With rev-vdW-DF2, we obtain for Zr₂BBr₂ in R3̄m a mean atomic volume of 21 Å^3/atom.

With r2SCAN+rVV10, we obtain for α-SnSe in Pnma a mean atomic volume of 27 Å^3/atom. Experimentally, SnSe (Fm-3m) has a volume of 27.27 Å³/atom (diffraction).